Simulation summary

According to PBE+D3(BJ), ReSSe (P63mc) has a C$_{33}$ of 66.98 GPa and a C$_{44}$ of 21.22 GPa.
According to DFT (PBEsol), Ni$_{3}$Ag$_{3}$Sb$_{2}$ (P4mm) has a density of states within about 0.2 eV of the Fermi energy of 0.725 states/eV per atom.
In experiments on unstrained LiC (Immm), the volume is 11.99 Å³/atom (diffraction). At the PBE+D3(BJ) level, LiC (Immm) ((001) biaxial strain, ε = +3%) shows a cell volume per atom of 12 Å³ per atom.
At the AM05 level, LiBiZr$_{2}$O$_{6}$ (R3) shows a harmonic average of the effective mass of holes over crystal directions of 2.961 m0.
At the PBE+D3(BJ) level, Mg$_{2}$ZnCl$_{6}$ (C2/m) ((001) biaxial strain, ε = +1%) (remark: doubtful) shows a (001) out-of-plane strain of -0.642 %.
At the DFT (PBEsol) level, CsCl-type TiCu shows a magnetic moment of 0.4 μB/atom.
According to HSE06 hybrid DFT, TiNbO4 (I-4m2) (+1.6% uniaxial strain along [110]) has a magnetic moment of 0.2 μB/atom.
At the r2SCAN meta-GGA level, Nb2CuAl (Pmmm) (+1% biaxial strain in the (001) plane) shows a longest Cu–X distance (X = first-shell neighbor) of 2.863 angstrom and a (001) out-of-plane strain of -0.895 %.
At the DFT (PBEsol) level, Ca4GeN4 (P21/c) (-1.5% biaxial strain in the (010) plane) shows a cell volume per atom of 15 Å³ per atom.
According to DFT-LDA, ordered In$_{2}$Sn$_{0.5}$Si$_{0.5}$O$_{5}$ (Amm2) has a formation energy from the elements of -1.9 eV atom⁻¹.
According to DFT (PBEsol), TiWO5 (I4mm) (remark: doubtful) has a harmonic average of the effective mass of holes over crystal directions of 1.421 m0.
At the r2SCAN meta-GGA level, Ba$_{2}$TiRuO$_{6}$ (P4/mmm) ((001) biaxial strain, ε = -2%) shows a magnetic moment of 0.2 μB/atom.
At the DFT (PBEsol) level, Fe$_{2}$Co$_{3}$Pt (Cmmm) shows a formation energy from the elements of 0.0 eV atom⁻¹.
At the WC level, MnCoNi$_{2}$B$_{2}$ (Fmm2) shows a density of states within about 0.2 eV of the Fermi energy of 0.862 states/eV per atom, a spin polarization ratio near the Fermi energy of -1.19 % and a highest spin magnetic moment among all atomic sites of 2.007 μB.
According to PBE+D3(BJ), W$_{2}$MoS$_{3}$Se$_{3}$ (Cm) (+1.5% (001) biaxial strain, out-of-plane dimension fixed) has a calculated energy gap of 0.8 eV.
According to DFT-LDA, ZrCuSi2 (P4/nmm) (-2% biaxial strain in the (001) plane) has a calculated energy gap of 0.0 eV.
According to PBE+D3(BJ)+SOC, ordered AlTe$_{0.5}$Se$_{0.5}$ (R3m) has a formation energy from the elements of -0.4 eV atom⁻¹.
At the PBE0@PBE level, CdAl4O7 (C2/c) (+2.4% uniaxial strain along [100], other dimensions held) shows a calculated smallest direct gap of 5.444 eV.
According to PET-OMat-S (machine-learned potential), Nb4VC2N3 (Cm) has a formation energy from the elements of -0.8 eV atom⁻¹.
Experiment gives unstrained AgBr (Fm-3m) an electron mass of 0.29 m_e (weighted average over directions). At the GLLB-SC level, silver monobromide (Fm$\bar{3}$m) (same cell size and shape as AgCl) shows an electron effective mass m* of 0.20 m0.
According to SevenNet-0 (machine-learned potential), Ga$_{2}$AlP$_{3}$ (Cc) has a cell volume per atom of 21 Å³ per atom.
According to PET-MAD-S 1.6 (machine-learned potential), Ta$_{2}$NbW$_{2}$C$_{5}$ (R$\bar{3}$m) ((0001) biaxial strain, ε = -3%) has a cell volume per atom of 11 Å³ per atom.
According to DFT (PBE), ordered Hg$_{0.25}$Zn$_{0.75}$S (P3m1) (+1.5% (0001) biaxial strain, out-of-plane dimension fixed) has an average nearest-neighbor distance of 2.399 angstrom, a d$_{min}$(Hg–first shell) of 2.557 angstrom and a longest Hg–X distance (X = first-shell neighbor) of 2.572 angstrom.
According to DFT (PBEsol), ordered PdIrGe$_{0.5}$Si$_{0.5}$ (P$\bar{6}$m2) has a mass density of 13.84 g/cc, an average nearest-neighbor distance of 2.516 angstrom, a unit-cell edge length a of 4.179 angstrom, a c of 5.537 angstrom and an Ir-site bond length averaged over the 14 nearest neighbours of 2.780 angstrom.